Simulation summary

| formula | space group | functional | volume [Å³ per atom] | lab value |
|---|---|---|---|---|
| AlDyGe | Cmcm | r²SCAN | 20 | - |
| As₂Sc₃ | Pnma | r²SCAN | 21 | volume 20.49 Å³/atom (diffraction) |
| CsPrS₂ | R-3m | r²SCAN | 32 | - |
| In₂S₅ | C2/c | HSE06+D3 | 23 | - |
| O₆Sc₂W | P321 | r²SCAN | 12 | - |
| Zr4Rh2N | Fd-3m | r²SCAN | 17 | - |
| Hg₂O₄W | C2/c | r²SCANh | 16 | - |
| Mg₃S₄Zn | P-43m | HSEsol | 22 | - |